{"formula": "MgY2SnN4", "sg": "I-42m", "xc": "HSE12s", "θ_D from elastic constants [K]": 380.5}
{"formula": "SiGe₄C", "sg": "P3m1", "case": "under 6 GPa pressure", "xc": "GFN1-xTB (tight binding)", "lowest optical-branch frequency at the BZ center (negative for an imaginary mode) [cm-1]": 35.26}
{"formula": "InAl₂P₃", "sg": "I4̄m2", "xc": "DFT-LDA", "volume [Å³ per atom]": 21.7}
{"formula": "L10 FePt", "case": "under 6 GPa pressure", "xc": "GW (G0W0@PBEsol)", "computed band gap E_g [eV]": 0.00}
{"formula": "Ba₂Zn₂O₂SeTe", "sg": "P3m1", "xc": "SevenNet-0 (machine-learned potential)", "VRH shear modulus G [GPa]": 18.48, "Young's modulus (Voigt–Reuss–Hill average) [GPa]": 49.12, "c11 [GPa]": 73.62, "c12 [GPa]": 39.60, "c13 [GPa]": 34.20, "c33 [GPa]": 68.88}
{"formula": "Zr2Pt2Se7Te", "sg": "P3m1", "case": "+0.5% uniaxial strain along [1-100]", "xc": "r²SCAN+D3(BJ)", "DOS within ~0.4 eV of E_F [states/eV per atom]": 0.189, "E(ε) − E(0) [meV atom⁻¹]": 0.218, "uniaxial normal stress (compression negative) [GPa]": 0.560}
{"formula": "Sr₂Sb₂O₂S₃", "sg": "C2/m", "case": "+2.4% biaxial strain parallel to (001), zero out-of-plane strain", "xc": "GW (G0W0@r²SCAN)", "computed minimum vertical band gap [eV]": 2.032, "experimental value": "unstrained Sr2Sb2O2S3 (P21/c): band gap = 2.44 eV (powder, diffuse reflectance)"}
{"formula": "RbHgGaF6", "sg": "P312", "xc": "N12", "lowest optical-branch frequency at the BZ center (negative for an imaginary mode) [cm-1]": 50.23}
{"formula": "PtTiNb₂S₈", "sg": "P3m1", "case": "-1.2% (0001) biaxial strain", "xc": "rVV10", "volume [Å³ per atom]": 19.6}
{"formula": "Ti₂N", "sg": "P3̄m1", "case": "shear strain of +3.6% between the [112̄0] and [11̄00] directions", "xc": "MS-B86bl", "DOS within ~0.2 eV of E_F [states/eV per atom]": 0.941, "mean magnitude of the group velocity on the Fermi surface [10⁵ m/s]": 2.367, "E(ε) − E(0) [meV atom⁻¹]": 6.815, "stress in shear [GPa]": 5.622}
{"formula": "KCaI₂Br", "sg": "P1", "xc": "DFT (PBEsol)", "aggregate shear-wave velocity V_S [km s⁻¹]": 1.113, "θ_D from elastic constants [K]": 108.5}
{"formula": "MgVRh₂", "sg": "P4/mmm", "xc": "PET-OMat-S (machine-learned potential)", "VRH shear modulus G [GPa]": 61.70, "Young's modulus (Voigt–Reuss–Hill average) [GPa]": 160.4, "c11 [GPa]": 225.1, "c12 [GPa]": 79.34, "c13 [GPa]": 110.6, "c33 [GPa]": 159.5}
{"formula": "GeZr2O6", "sg": "Cm", "xc": "DFT (PBEsol)", "formation enthalpy [eV atom⁻¹]": -2.76}
{"formula": "HfTeSe₂S₂", "sg": "P1̄", "xc": "r²SCAN+D3(BJ)", "formation enthalpy [eV atom⁻¹]": -0.84}
{"formula": "Sr2OTe", "sg": "P4/nmm", "xc": "DFT (PBEsol)", "lowest optical-branch frequency at the BZ center (negative for an imaginary mode) [cm-1]": 47.72, "direction-averaged lattice contribution to the thermal conductivity at 300 K [W/mK]": 3.944, "κ_ph(300 K) perpendicular to the c axis [W/mK]": 4.465, "c-axis κ_lat at 300 K [W/mK]": 2.902, "mean κ_lat of the monoisotopic crystal at T = 300 K [W/mK]": 3.992}
{"formula": "ordered Mg₀.₅Zn₀.₂₅Cd₀.₂₅Te", "sg": "Pm", "xc": "OFR2", "formation enthalpy [eV atom⁻¹]": -0.69}